Nb3WSe8 (P-6m2) by GFN1-xTB (tight binding) -> volume 18.0 Å3/atom
AlIrO4 (Pmmm), Pmmm atomic arrangement with 50% mixed pairs by PBEsol -> E_f -1.72 eV atom⁻¹
CuPd6Nb (Amm2) by PET-OMAD-S (machine-learned potential) -> volume 14.4 Å3/atom
Cr6AlP (Pm-3) by PBEsol (remark: without LO-TO splitting) -> highest-frequency Γ mode without LO–TO splitting 440 cm^-1
TiSe (P63/mmc) by LDA -> DOS near E_F (about ±0.2 eV) 0.570 states/eV per atom
Tm2O2S (P-3m1) by PBEsol -> volume 15.4 Å3/atom; vs experiment: volume 15.83 Å³/atom (diffraction)
CuSrSb (P4/nmm) by LDA (remark: doubtful: differences from other cells or methods may come from unequal k-meshes, smearings or other settings) -> elastic stiffness constant C44 26.23 GPa
Ti7Pt (Fm-3m) by r2SCAN -> volume 16.7 Å3/atom
Al6CuNiIr2 (Amm2) by HSE06 (remark: doubtful: it includes the strain energy of another functional's geometry) -> E_f -0.67 eV atom⁻¹
In2SiO (I-42d) by SevenNet-l3i5 (machine-learned potential) -> E_f -0.36 eV atom⁻¹
TlGeTe3 (P2_1/m) by BEEF-vdW -> DOS near E_F (about ±0.2 eV) 0.430 states/eV per atom
chalcopyrite-type CuPN2, +2.4% equibiaxial strain in (001) by r2SCAN -> threshold energy for strong absorption (10 per micrometer) 3.475 eV, 589 nm reflectivity 18.94 %, n at 589 nm 2.541, optical constant k at λ = 589 nm 0.000, n at 193 nm 2.198, optical constant k at λ = 193 nm 0.831